Compound	Space group	Case	Functional	Remark	Volume [Å³ per atom]	experiment
Rb2CuAuCl2Br4	I4/mmm	at 1.5 GPa	r2SCAN	-	28	-
W2Fe6SiGe3	I4mm	+1.2% biaxial strain in the (001) plane	PBEsol	-	12	-
Pd2AuTe6	P-31m	-2.4% biaxial strain in the (0001) plane	r2SCAN+rVV10	-	24	-
C4H6N4O3Se2	P-1	-	r2SCAN+D3(BJ)-ATM	-	11	-
TiSi3NbC5	P3m1	-0.5% [0001] uniaxial strain	CHGNet 0.3.0 (machine-learned potential)	-	12	-
Ni8CuRhAl10	I4/mmm	(001) in-plane biaxial strain of +4.5%	PBEsol	-	12	-
BaSiO3	P212121	-1.2% biaxial strain in the (001) plane	rigid-ion Morse (force field)	-	16	-
AuC2N3	Cmcm	-	PBEsol	-	14	-
Ca2LaYMg4Si4	C2/m	-	r2SCAN	-	23	-
Ag2HgGeSe2Te2	C2	-	r2SCAN	-	29	-
Co4Al3Si	P4/mmm	at 2.5 GPa	HSE06	-	11	-
PbGaF5	C2/c	-	PBEsol	-	16	-
rhombohedral potassium metaniobate	-	(11-20) in-plane biaxial strain of -1.5%	r2SCAN+D3(BJ)	-	13	unstrained KNbO3 (P4mm): volume 12.98 Å³/atom (diffraction)
Ga3B5N7P	P3m1	-	r2SCAN	-	9	-
platinous sulfide (PtS)	Fm-3m	-	PBEsol	-	15	PtS (P42/mmc): volume 18.36 Å³/atom (diffraction)
V2Pd	Cmmm	-	MEAM (force field)	doubtful: it relaxed to a cell whose proportions differ from the given one's by over 8%	14	-